[PBE] monoclinic HfS2 (hafnium disulphide) (P21/c): mass density = 6.599 g cm⁻³, mean nearest-neighbour (NN) spacing = 2.534 Å, unit-cell parameter a = 6.119 Å, cell parameter along the b axis = 6.351 Å, length of lattice vector c = 6.372 Å, lattice parameter β (conventional cell) = 99.59 deg; vs measured: HfS2 (hexagonal, P-3m1): density 6.03 g/cm³ (theoretical density)
[r2SCAN] hexagonal NbMo3N4 (P-6m2), +2% (10-10) biaxial strain, out-of-plane dimension fixed: mean nearest-neighbour (NN) spacing = 2.187 Å, shortest N–X distance (X in the first shell) = 2.150 Å, maximum first-shell bond length around nitrogen = 2.289 Å
[PBE] ZrAgZnC2 (I-4m2): near-Fermi-level density of states (DOS, window half-width ≈ 0.2 eV) = 0.436 states/eV per atom, single-crystal elastic constant C11 = 129.8 GPa, single-crystal elastic constant C12 = 100.9 GPa, single-crystal elastic constant C13 = 55.37 GPa, single-crystal elastic constant C33 = 150.3 GPa, single-crystal elastic constant C44 = -1.13 GPa
[r2SCAN] orthorhombic CuGaO2 (copper(I) gallium oxide) (Cmc21) (remark: doubtful): near-Fermi-level density of states (DOS, window half-width ≈ 0.2 eV) = 0.092 states/eV per atom
[PBE] GeSn2N4 (P21/m): average volume per atom = 15.6 Å³/atom
[PBEsol] gamma-Nb4N3 (I4/mmm), -3.6% (001) biaxial strain: lattice strain perpendicular to the (001) planes = 1.642 %
[r2SCAN] hexagonal HfN (hafnium mononitride) (P63/mmc): near-Fermi-level density of states (DOS, window half-width ≈ 0.2 eV) = 0.250 states/eV per atom
[LDA] NbSn3S4Se4 (Pm): ΔHf = -0.43 eV/atom
[r2SCAN] tetragonal PbGe (I-4m2), fixed SnGe cell: near-Fermi-level density of states (DOS, window half-width ≈ 0.2 eV) = 0.412 states/eV per atom, mean carrier speed at the Fermi energy = 12.97 10⁵ m/s
[PET-OMat-S (machine-learned potential)] WVCN (I-4m2) (remark: without LO-TO splitting): highest-frequency Γ mode without LO–TO splitting = 606 cm^-1
[SCAN] triclinic La3Y3TaNbO14 (P1), -0.8% (001) biaxial strain: calculated bandgap energy = 3.55 eV
[PBEsol] HfSnO4 (Cmmm): calculated bandgap energy = 2.31 eV
[PBE] trigonal MgZnO2 (P3m1), +1.5% (0001) biaxial strain, out-of-plane dimension fixed: calculated Eg^dir = 1.757 eV; vs measured: MgZnO2 (alloy, P63mc): band gap 4.5 eV (film)
[r2SCAN] α-gallium(III) nitride, +1.5% uniaxial strain parallel to [11-20]: mean clamped-ion dielectric constant = 5.458, mean long-wavelength refractive index = 2.336; vs measured: unstrained GaN (P63mc): electronic permittivity 5.35; unstrained GaN (wurtzite, P63mc): refractive index 2.3 (at 1550 nm)
[r2SCAN] trigonal MgCdZn2O4 (P3m1), ordered, space group P3m1, 20% unlike pairs: calculated bandgap energy = 0.91 eV
[PBE+D3(BJ)] 2H-tungsten(IV) selenide, -3% uniaxial strain parallel to [0001] (remark: without LO-TO splitting): highest-frequency Γ mode without LO–TO splitting = 308 cm^-1; vs measured: unstrained WSe2 (P63/mmc): highest zone-centre phonon 310 cm⁻¹ (resonant Raman scattering)
[LAK] hexagonal RuWCN (P-6m2): near-Fermi-level density of states (DOS, window half-width ≈ 0.2 eV) = 0.656 states/eV per atom
[PBE+rVV10L] Sc2InAl3N6 (Amm2), +1% biaxial strain in the (001) plane: calculated bandgap energy = 0.70 eV
[GFN1-xTB (tight binding)] β-trisilicon tetranitride: average volume per atom = 11.3 Å³/atom; vs measured: volume 10.40 Å³/atom (295 K, diffraction)
[PBEsol] tetragonal Pt2Si (diplatinum silicide) (I4/mmm): lowest optical phonon frequency at Γ (imaginary shown as negative) = 136.9 cm^-1
[rSCAN] PtO2 (platinum(IV) oxide), 2D sheet: conduction band minimum below the vacuum level = 5.37 eV
[HSE06@PBE] tetragonal CsKHCl (P4mm): calculated Eg^dir = 4.302 eV
[PBE] Lu3Fe6Ni2Ga (P63/mmc): net magnetic moment μ = 0.99 μB per atom
[PET-OMAD-S (machine-learned potential)] trigonal Cd3ZnS4 (P3m1), +2.4% (0001) biaxial strain, out-of-plane dimension fixed: total energy per atom referenced to zero strain = 10.86 meV/atom, mean in-plane stress σ∥ (positive = tensile) = 2.953 GPa
[PBEsol] CSi7 (R3): unit-cell parameter a = 8.752 Å, length of lattice vector c = 5.629 Å, mass density = 2.783 g cm⁻³, mean nearest-neighbour (NN) spacing = 2.078 Å, shortest Si–X distance (X in the first shell) = 1.904 Å, maximum first-shell bond length around silicon = 2.352 Å
[HSE06@PBE] BiSbS3, 2D sheet: calculated bandgap energy = 1.40 eV
[r2SCAN] orthorhombic Na2CaFeF7 (Ima2): calculated gap between occupied and unoccupied bands at the sampled k-points (may overestimate the band gap, reported as 0 below 0.1 eV) = 2.82 eV
[rigid-ion Morse (force field)] rhombohedral SrTiO3 (strontium titanium oxide) (R3m) (remark: doubtful: the cell is unstable against strain in DFT): B0 = 169 GPa; vs measured: SrTiO3 (Pm-3m): bulk modulus 174.1 GPa (adiabatic)
[PET-OMat-S (machine-learned potential)] trigonal Cr2Si (P-3m1): B0 = 150 GPa
[PBEsol] monoclinic GeSi3O8 (C2/m), -1% (100) biaxial strain: me* = 0.46 m₀
[SevenNet-0 (machine-learned potential)] In4PAsSb2 (R3m): ΔHf = -0.14 eV/atom
[PBE] Pb3HfNb2O9 (Cmmm), +3% uniaxial strain along [010], other dimensions held: mean nearest-neighbour (NN) spacing = 2.225 Å, shortest Nb–X distance (X in the first shell) = 2.042 Å, maximum first-shell bond length around niobium = 2.094 Å